First-principles data

MnSrSb2 (space group P4/nmm, #129) was studied in EV93, where its net spin moment equals 0.0 Bohr magnetons per atom.
Within DFT (LDA), MnBPb (space group P21/m) (spins parallel) is found to have a V/N of 15 Å³/atom.
SnPb3Se4 (space group C2/m, #12) (pressurized to 3 GPa) was studied in MS0, where its V/N equals 27 Å³/atom.
Within BEEF-vdW, Co4TiZrSc2 (space group P4/mmm, #123) (biaxially strained by +1.2% in the (100) plane) is found to have a net spin moment of 0.3 Bohr magnetons per atom.
CF-type Al2CaO4 (biaxially strained by +1.5% in the (001) plane) was studied in DFT-r2SCAN, where its longest O bond length in the first coordination shell equals 2.024 Å and its lattice strain perpendicular to the (001) planes equals -0.935 %.
CoIrScGe (space group F-43m, #216) (pressurized to 5 GPa) was studied in optB88-vdW, where its net spin moment equals 0.3 Bohr magnetons per atom.
Within DFT-PBEsol, ZnCdMg2S4 (space group P3m1, #156) is found to have a V/N of 22 Å³/atom.
ScGaN2 (space group P3m1) (at 3 GPa) was studied in PET-MAD-S 1.6 (machine-learned potential), where its V/N equals 13 Å³/atom.
Within MS-B86bl, SnSi6C3Ge4 (space group Cm, #8) (uniaxial strain ε = +1.5% along [100]) is found to have a reflectance R at λ = 589 nm of 50.95 %, an optical constant n at 589 nm of 4.334, an imaginary refractive index (589 nm) of 2.626, an optical constant n at 193 nm of 1.400 and an imaginary refractive index (193 nm) of 2.287.
ordered GaSe0.5S0.5 (space group Cm, #8) was studied in HSE06+D3, where its calculated electronic band gap equals 2.1 eV.
Within BEEF-vdW, IrLaBa2O6 (space group C2/m, #12) is found to have a net spin moment of 0.2 Bohr magnetons per atom.
Within DFT-r2SCAN, CaInCuS3 (space group Cmcm) is found to have a mass density of 4.405 g/cm3, a mean NN distance of 2.458 Å, a unit-cell parameter a of 3.791 Å, a unit-cell parameter b of 12.33 Å, a lattice constant c of 10.15 Å and an In-site bond length averaged over the 6 nearest neighbours of 2.662 Å.
AlCo4Ti3 (space group P4/mmm, #123) was studied in DFT-PBEsol, where its mean density of states in a window of roughly ±0.2 eV centred on E_F equals 0.847 states/eV per atom, its spin polarization near the Fermi level equals 20.81 % and its max. atomic spin moment m_s equals 0.649 μB.
Within DFT-HSE06, scheelite VScO4 (biaxially strained by -1% in the (001) plane) is found to have a calculated electronic band gap of 4.1 eV. In experiments on unstrained VScO4 (I41/amd), the optical gap is 3.49 eV (77 K, lowest band of the luminescence excitation spectrum).
Within LAK, SnCuPtSc (space group F-43m, #216) is found to have a V/N of 18 Å³/atom.
Within DFT-HSE06, VCo2Si2 (space group I4/mmm, #139) (lattice parameters set to Co2ZrSi2 values) is found to have a single-crystal elastic constant C13 of 118.2 GPa, a single-crystal elastic constant C33 of 240.7 GPa, a single-crystal elastic constant C44 of 58.12 GPa, a max. atomic spin moment m_s of 2.176 μB, a Poisson's ratio (Voigt–Reuss–Hill average) of 0.298 and a polycrystalline longitudinal sound velocity of 6.163 km/s.